DFT results

r²SCAN predicts that Sc2Ni2In(111) surface (P4/mbm, #127) (spin-restricted) has a workfunction of 3.70 eV.

r²SCAN predicts that LiCaBi (Pnma, #62) has a mean atomic volume of 26.0 A^3/atom.

rev-vdW-DF2 gives Sb2Se2S (R3m, #160) a calculated energy gap of 0.30 eV. As measured, Sb2Se2S (alloy, Pnma) has a band gap of 1.25 eV (nanostructure, optical absorption).

r²SCAN gives B1 NaH a ρ of 1.45 g/cm³ and a cohesion energy of 1.99 eV atom⁻¹. Measurements on it find a density of 1.36 g/cm³ (298 K) and a cohesive energy of 91.7 kcal/mol, or 1.99 eV per atom (atomization energy per formula unit).

DD-r²SCANH with spin-orbit coupling gives MgZnO2 (P3m1, #156) a calculated energy gap of 4.96 eV. Experiment gives Mg0.5Zn0.5O (alloy) a band gap of 4.5 eV (film).

r²SCAN+rVV10 predicts that Cu6TaNbTe8 (P-4m2, #115) has a mean atomic volume of 25.7 A^3/atom.

r²SCAN predicts that LuInO3 (P63cm) has an ion-clamped dielectric constant (r²SCAN) of 4.17.

r²SCAN+rVV10 predicts that CuCd8Sb15 (P1, #1) has a calculated energy gap of 0.41 eV.

r²SCAN+rVV10 predicts that Na3GeTe3 (P21/c) has an incompressibility of 20 GPa.

r²SCAN+rVV10 gives Y5Ag2Bi (I4/mcm, #140) a ρ of 6.66 g/cm³, a ΔE vs. competing phases of 9 meV per atom, a cohesion energy of 4.27 eV atom⁻¹ and a DOS at EF of 0.89 per eV per atom.

an optimally tuned hybrid (PBE-based) gives BiInS3 (Cmc21, #36) a SR exact-exchange weight from optimal tuning of 20.9 % and a WF spread Ω for the orbital used to tune the hybrid of 3.79 Å².

r²SCAN+rVV10 gives W3Ru5B2(410) surface (P4/mbm, #127) a γ_surf of 2.94 J m-2.

r²SCAN+rVV10 gives SrTe2S (P-421m, #113) a mean atomic volume of 30.4 A^3/atom.

HSE06 gives Ag16In7SbB8S32 (P1, #1) (spin-restricted) a calculated energy gap of 1.91 eV.

r²SCAN gives Gd3Al (Pm-3m, #221) a modulus of rigidity (G) of 33 GPa and a modulus of elasticity of 81 GPa.

r²SCAN predicts that the (201) surface of Nb3B2 (P4/mbm) has a r²SCAN adsorption energy E_ads of molecularly adsorbed H2O of -0.97 eV.